DFT results

aluminium arsenide (AlAs) in P4_2/mnm was studied in HSE06 hybrid DFT, where its calculated bandgap equals 2.07 eV. Measurements on AlAs (F-43m) find a band gap of 2.23 eV (4 K).
CsRbS in R-3m was studied in RS-DDH, where its calculated bandgap equals 3.84 eV.
SnGeSi6 in Pmm2 (at 2 gigapascals) was studied in HSE06 hybrid DFT, where its calculated bandgap equals 0.73 eV.
Within HSE06 hybrid DFT, MgCdZn3Se5 in R3m (fixed MgCdZn3S5 cell) is found to have a calculated bandgap of 2.61 eV.
Within HSE06 hybrid DFT, Be4Te3O in P-43m is found to have a calculated bandgap of 0.56 eV.
PdPt2Te6 in R-3 was studied in DFT-LDA, where its calculated bandgap equals 0.00 eV.
Within HSE06 hybrid DFT, HfPbO4 in P-42_1m (fixed HfSnO4 cell) is found to have a calculated bandgap of 3.20 eV.
Within r2SCAN+rVV10, KNaPb2Br6 in R3 (uniaxial ε_[1-100] = +2.4%, ε⊥ = 0) is found to have a calculated bandgap of 3.13 eV.
Within HISS, Mn2Co3Tl in Cmmm (remark: doubtful: it relaxed to a cell whose proportions differ from the given one's by over 8%) is found to have a calculated bandgap of 0.00 eV.
cobalt monoboride (CoB) in Pnma (biaxially strained by +1.6% in the (001) plane) was studied in DFT-LDA, where its calculated bandgap equals 0.00 eV. In the lab, unstrained CoB (Pnma) shows a band gap of 0 eV (a metal, no gap).
NiCu3Ag2 in P-3m1 (+1% uniaxial deformation along [0001]) was studied in HSE06 hybrid DFT, where its calculated bandgap equals 0.00 eV.
Within HSE06 hybrid DFT, wurtzite gallium monoarsenide (biaxially strained by -1.5% in the (11-20) plane) is found to have a calculated bandgap of 1.33 eV. Experiment gives unstrained GaAs (sphalerite, F-43m) a band gap of 1.42 eV (298 K).
Hf2Cr3Mn in R-3m (+3.6% uniaxial strain along [11-20]) was studied in r2SCAN+rVV10, where its calculated bandgap equals 0.00 eV.
FePd2Pt in Fmmm was studied in PBEsol+DMFT, where its calculated bandgap equals 0.00 eV.
Al3BN3P in P3m1 (fixed Ga3BN3P cell) was studied in DFT-LDA, where its calculated bandgap equals 1.22 eV.
Within GW (G0W0@r2SCAN), WMo3SSe7 in P3m1 (at 4.5 gigapascals) is found to have a calculated bandgap of 0.82 eV.
Within optB88-vdW, ZrW3S7Se in P3m1 is found to have a calculated bandgap of 0.00 eV.
SrCdH2O2F2 in Pm (on the lattice of CaCdH2O2F2) was studied in DFT (PBEsol), where its calculated bandgap equals 3.29 eV.
Within N12, VTa2Mo in P4/mmm is found to have a calculated bandgap of 0.00 eV.
Within HISS, tetragonal germanium monophosphide is found to have a calculated bandgap of 0.00 eV. Measurements on GeP (C2/m) find a band gap of 0.9 eV.
InGa3P3As in R3m (biaxially strained by -0.5% in the (0001) plane) was studied in GW (G0W0@HSE06), where its calculated bandgap equals 1.46 eV.
B3N2P in I-4m2 (at 6 gigapascals) was studied in DSH, where its calculated bandgap equals 2.28 eV.
Within HSE06 hybrid DFT, Cs4Sn4Br5Cl7 in Pm is found to have a calculated bandgap of 3.61 eV.
B2PAs in P-4m2 (at 8 gigapascals) was studied in DFT (PBEsol), where its calculated bandgap equals 0.85 eV.